Computed values

PBEsol run on Hf₂TaSi₂(211) surface in No. 127 finished: work function = 4.14 eV
r²SCANh run on Cd₂Zn₃I₈ in No. 11 finished: volume = 39.1 Å³/atom
a search for surface states (r²SCAN) run on CaNdGa₃O₇ in No. 4 (remark: may differ on a face or cut of like energy; 4f levels left out) finished: calculated reach of empty surface states into the gap = 0.00 eV, calculated reach of filled surface states into the gap = 1.57 eV, calculated part of the gap that surface states fill = 1.57 eV
r2SCAN run on Ag2TiAl in P4mm, (001) surface finished: surface energy = 0.97 J/m2
r²SCAN+rVV10 run on gold (Au) in No. 167 finished: mean surface energy of the equilibrium shape = 1.27 J/m², share of the equilibrium shape on its main form of face = 20 %, flatness of the equilibrium shape = 1.16, elongation of the equilibrium shape = 1, sphericity of the equilibrium shape = 0.96, formation energy of a 5 nm particle = 0.230 eV per atom [expt.: Au (Fm-3m): mean surface energy = 1.4 J/m² (solid-vapor)]
r2SCAN run on NaCuS in No. 194 finished: formation energy = -0.80 eV/atom
r²SCAN+rVV10 run on Y₂CTe in No. 166 finished: formation energy = -1.11 eV/atom
r2SCAN run on Zr₃O in No. 148 finished: volume = 18.0 Å³/atom [expt.: Zr3O (R-3c): volume = 17.83 Å³/atom (diffraction)]
r2SCAN run on delafossite palladium cobalt oxide in No. 166 finished: volume = 10.2 Å³/atom
r²SCAN+rVV10 run on Be₃SiPS₂Cl₃ in No. 42 finished: density = 2.34 g/cm³, energy above competing phases = 38 meV/atom, cohesive energy = 4.20 eV/atom
r²SCAN+U run on TiV₁₉O₂₀ in No. 2 finished: largest atomic moment = 2.20 μB, magnetisation = 0.03 T, lead of parallel spins over the best other order = -313 meV per magnetic atom
r²SCAN+rVV10 run on MgTe2O5 in Pbcn finished: volume = 14.3 Å³/atom [expt.: volume = 14.44 Å³/atom (295 K, diffraction)]
r²SCAN+rVV10 run on Cs3Ga2BTe2S4 in P-1 finished: calculated least direct gap = 2.38 eV
r2SCAN run on ZrPd₂Pt in No. 63 finished: volume = 16.1 Å³/atom
r2SCAN run on Sr₁₉In₁₃ in No. 83 (remark: the magnetic order is undecided) finished: magnetic moment = 0.03 μB/atom
r²SCANh run on Ca3Ag8PbV16O48 in P422 finished: density = 4.27 g/cm³, energy above competing phases = -2 meV/atom
r2SCAN run on La₂Sc₃RuSn₂ in No. 123 finished: volume = 26.4 Å³/atom
r2SCAN run on Cu₅V₁₂O₃₀ in No. 12 (remark: the magnetic order is undecided) finished: largest atomic moment = 0.64 μB, magnetisation = 0.11 T, size of the spin polarisation at Fermi level = 100 %, lead of parallel spins over the best other order = 2 meV per magnetic atom
r2SCAN run on Tc₃Co in No. 59 finished: shear modulus = 150 GPa, Young's modulus = 385 GPa
the study of doping limits (r²SCAN+rVV10, against HSE06's band edges) run on ordered Hg₀.₃₇₅Cd₀.₆₂₅P₂ in No. 1 finished: p-type doping limit above the valence-band top = -1.11 eV, n-type doping limit below the conduction-band bottom = 0.21 eV
r2SCAN run on Mg₃Be₄Te₇ in No. 156 finished: magnetic moment = 0.00 μB/atom
r2SCAN run on BaPtSi₃(103) surface in No. 107 finished: surface energy = 0.89 J/m2
r2SCAN run on Fe₂Pd₇ in No. 69 finished: bulk modulus = 180 GPa
derived from the study of a defect (r²SCAN, against HSE06's band edges), and from the study of self-trapping (r²SCAN, with the carrier's self-interaction removed) run on hafnon (hafnium(IV) silicate) finished: cost of replacing a hole by a proton = -1.47 eV